We ran vdW-DF-C09 on K1 Li1 Te1 (P4/nmm) (at 2 GPa) and found that its volume is 27 Å³/atom. Measurements on K1 Li1 Te1 (P4/nmm) at ambient pressure find a volume of 30.12 Å³/atom (diffraction).
When Al3BP4 (P-43m) is calculated with WC, the volume is 18 Å³/atom.
We ran GGA-PBE on In1 N2 Sc1 (P-4m2) (-1.2% uniaxial strain along [001]) and found that its volume is 15 Å³/atom.
We ran EAM (force field) on body-centered cubic Na (started as I-43d) and found that its volume is 39 Å³/atom. In the lab, it shows a volume of 37.98 Å³/atom (78 K, diffraction).
We ran CHGNet 0.3.0 (machine-learned potential) on In1 Te1 (Fm-3m) (-1% biaxial strain in the (111) plane) and found that its volume is 31 Å³/atom. In experiments on unstrained In1 Te1 (Fm-3m), the volume is 29.22 Å³/atom (diffraction).
When cubic diamond (C) (-1.6% biaxial strain in the (001) plane) is calculated with PET-OMat-S (machine-learned potential), the volume is 6 Å³/atom. Measurements on unstrained C (Fd-3m) find a volume of 5.67 Å³/atom (293 K, diffraction).
We ran GGA-PBEsol on Ag1 Cu1 I2 (I4/mcm) and found that its volume is 25 Å³/atom.
We ran PET-OMAD-S (machine-learned potential) on wulfenite (PbMoO4) and found that its volume is 15 Å³/atom. In the lab, PbMoO4 (I41/a) shows a volume of 14.88 Å³/atom (diffraction).
When antifluorite Na2S (Fm-3m) (-1.5% biaxial strain in the (110) plane) is calculated with MACE-MPA-0 (machine-learned potential), the volume is 23 Å³/atom. Experimentally, unstrained Na2S (Fm-3m) has a volume of 23.39 Å³/atom (diffraction).
When hcp Mg (+1% biaxial strain in the (0001) plane) is calculated with r²SCAN, the volume is 23 Å³/atom. In experiments on unstrained Mg (P63/mmc), the volume is 23.79 Å³/atom (diffraction).
We ran GGA-PBEsol on As1 Nb1 Si1 (P4/nmm) (at 4 GPa) and found that its volume is 15 Å³/atom. As measured, As1 Nb1 Si1 (P4/nmm) at ambient pressure has a volume of 16.04 Å³/atom (diffraction).
When Ca1 Ge1 (Cmcm) is calculated with GGA-PBE, the volume is 25 Å³/atom.